Calculated properties

PbCuO2Br (space group Cmmm) by r2SCANh -> net magnetic moment μ 0.00 μ_B/atom
AgCl₆Cs₂Fe (space group Fm-3m) by r2SCAN+U -> saturation magnetic polarisation Js 0.00 T, magnetic energy difference ΔE = E_other − EFM (lowest-energy other order) -39.3 meV per magnetic atom
As₃Ca₂KMg₂ (space group R-3m) by r2SCAN+rVV10 -> formation energy per atom -1.02 eV per atom
NiO₃Ti (space group R3c) by r2SCAN+rVV10 -> formation energy per atom -2.52 eV per atom; vs measured: NiO3Ti (R-3): formation enthalpy -1202 kJ/mol (298 K, Kubaschewski's thermochemical tables)
CCl₄Ti₄ (space group P2/m) by r2SCAN+D4 -> volume 17.3 Å³/atom
Mn₉Sn₈Sr₂ (space group Cm) by r2SCAN -> mass density 6.67 g cm⁻³, energy above the convex hull of competing phases 70 meV per atom, cohesive energy (E_coh) 3.25 eV per atom, total density of states (TDOS) at EF 0.43 per eV per atom
FeMn₃Ta₂ (space group P6₃/mmc) by r2SCAN -> mass density 11.87 g cm⁻³, energy above the convex hull of competing phases 13 meV per atom, cohesive energy (E_coh) 5.13 eV per atom, total density of states (TDOS) at EF 0.72 per eV per atom
Ba₂Ge (space group Pnma) by HSE06 -> theoretical smallest direct band-gap energy Eg,dir 0.34 eV, mass density 4.89 g cm⁻³, energy above the convex hull of competing phases -62 meV per atom